{"formula": "MgVO₃", "sg": "Cmcm, orthorhombic", "case": "phosphorus atom occupying an oxygen lattice site (2-fold site), 1/18 substitution", "xc": "r²SCAN", "computed widest gap near the Fermi level [eV]": 1.104, "computed gap between filled and empty levels [eV]": 1.104}
{"formula": "chalcopyrite CuAlSe₂", "xc": "r²SCANh", "computed widest gap near the Fermi level [eV]": 2.183, "computed gap between filled and empty levels [eV]": 2.183, "observed": "band gap 2.61 eV (diffuse reflectance)"}
{"formula": "ZrGeO4", "sg": "C2/c", "case": "Ru substituting for Zr, 1 in 4", "xc": "DD-RSH-CAM", "remark": "doubtful", "computed widest gap near the Fermi level [eV]": 3.683}
{"formula": "Sr₂CuInO₃S", "sg": "P4/nmm, tetragonal", "case": "calcium atom occupying a strontium lattice site (4-fold site), 1/8 substitution", "xc": "GGA-PBEsol", "computed widest gap near the Fermi level [eV]": 0.735, "computed gap between filled and empty levels [eV]": 0.735, "observed": "undoped Sr2CuInO3S (P4/nmm): band gap 2.29 eV (powder, diffuse reflectance)"}
{"formula": "SrCaSn₂O₆", "sg": "Pmn2₁, orthorhombic", "xc": "HSE", "computed widest gap near the Fermi level [eV]": 3.829, "computed gap between filled and empty levels [eV]": 3.829}
{"formula": "MgCu2SiS4", "sg": "Pmn21", "xc": "sX-LDA", "computed widest gap near the Fermi level [eV]": 3.012, "computed gap between filled and empty levels [eV]": 3.012, "observed": "band gap 3.2 eV (orthorhombic)"}
{"formula": "NbW₂Mo₂S₁₀", "case": "neutral sulfur-site vacancy (next to 2 Mo and 1 W) in a sheet, 30-atom supercell", "xc": "HSE", "computed widest gap near the Fermi level [eV]": 0.917, "computed gap between filled and empty levels [eV]": 0.106}
{"formula": "Y₂CoNiO₆", "sg": "R3̄, rhombohedral", "xc": "AK13", "computed widest gap near the Fermi level [eV]": 0.298, "computed gap between filled and empty levels [eV]": 0.196}
{"formula": "Sc₄In₃AlN₈", "sg": "R3m, rhombohedral", "case": "hafnium atom occupying a scandium lattice site (site 1 of 4), 8.33% Hf-doped", "xc": "GGA-PBEsol", "computed widest gap near the Fermi level [eV]": 1.036, "computed gap between filled and empty levels [eV]": 0.000}
{"formula": "CaHBr2", "sg": "P-1", "case": "Te substituting for Br (site 2 of 2), 1 in 16", "xc": "HISS", "computed widest gap near the Fermi level [eV]": 3.360, "computed gap between filled and empty levels [eV]": 1.933, "net spin moment of the cell [μB]": 1, "largest spin moment on one atom [μB]": 0.650}
{"formula": "Ga₄Al₂PAs₅", "sg": "R3, rhombohedral", "case": "neutral gallium-on-phosphorus antisite, 48-atom supercell", "xc": "HSE", "computed widest gap near the Fermi level [eV]": 0.839, "computed gap between filled and empty levels [eV]": 0.250, "largest spin moment on one atom [μB]": 0.289}
{"formula": "Ga₂AlPAs₂", "sg": "P3m1, trigonal", "case": "neutral arsenic-site vacancy (site 3 of 4), 48-atom supercell", "xc": "HSE", "computed widest gap near the Fermi level [eV]": 0.346, "computed gap between filled and empty levels [eV]": 0.000}
{"formula": "MgIn₂SnAs₄", "sg": "I4̄2m, tetragonal", "case": "silver atom occupying a magnesium lattice site, 1/5 substitution", "xc": "r²SCAN", "computed widest gap near the Fermi level [eV]": 0.340, "computed gap between filled and empty levels [eV]": 0.000}
{"formula": "SrSn₄Se₅", "sg": "C2/m, monoclinic", "case": "antimony atom occupying a selenium lattice site (site 2 of 3), 1/15 substitution", "xc": "DFT-LDA", "remark": "doubtful: the cells may differ in a second way, such as a distortion that only some of them made, so their differences needn't come from the stated change", "computed widest gap near the Fermi level [eV]": 0.215}
{"formula": "Cu₆Zn₃Sn₃S₈Se₄", "sg": "Cm, monoclinic", "case": "phosphorus atom occupying a selenium lattice site (site 4 of 4), 25% P-doped", "xc": "HSE", "computed widest gap near the Fermi level [eV]": 0.696, "computed gap between filled and empty levels [eV]": 0.000}
{"formula": "Hf₂ZrS₃Se₃", "sg": "R3, rhombohedral", "xc": "rVV10", "computed widest gap near the Fermi level [eV]": 0.650, "computed gap between filled and empty levels [eV]": 0.650}
{"formula": "H₂MnP₂O₇", "sg": "C2/c, monoclinic", "case": "germanium atom occupying a phosphorus lattice site, 1/8 substitution", "xc": "DD-r²SCANH", "remark": "doubtful", "computed widest gap near the Fermi level [eV]": 3.632}
{"formula": "Sc₃In₂GaN₆", "sg": "P3̄m1, trigonal", "xc": "r²SCAN", "computed widest gap near the Fermi level [eV]": 1.019, "computed gap between filled and empty levels [eV]": 1.019}
{"formula": "SrAlNbO₅", "sg": "C2/c, monoclinic", "xc": "HSE", "computed widest gap near the Fermi level [eV]": 4.820, "computed gap between filled and empty levels [eV]": 4.820}
{"formula": "AgBi3O4Br2", "sg": "Amm2", "xc": "PBE0-1/3", "computed widest gap near the Fermi level [eV]": 4.377, "computed gap between filled and empty levels [eV]": 4.377}
{"formula": "BeO", "sg": "P63/m", "case": "neutral Be interstitial, 36-atom cell", "xc": "HSE", "computed widest gap near the Fermi level [eV]": 4.835, "computed gap between filled and empty levels [eV]": 4.835, "observed": "undoped BeO (P63mc): band gap 10.4 eV"}
{"formula": "MgHg₄Zn₃S₈", "sg": "P3m1, trigonal", "xc": "HSE", "computed widest gap near the Fermi level [eV]": 1.476, "computed gap between filled and empty levels [eV]": 1.476}
{"formula": "Ba3W2O9", "sg": "R-3c", "case": "Al substituting for W, 1 in 4", "xc": "r²SCANh", "computed widest gap near the Fermi level [eV]": 2.402, "computed gap between filled and empty levels [eV]": 2.166, "net spin moment of the cell [μB]": 3, "largest spin moment on one atom [μB]": 0.707}
{"formula": "Rb₂Mn₃O₄", "sg": "P1̄, triclinic", "xc": "HSE", "remark": "not the ground state", "computed widest gap near the Fermi level [eV]": 1.321, "computed gap between filled and empty levels [eV]": 1.321, "largest spin moment on one atom [μB]": 4.260}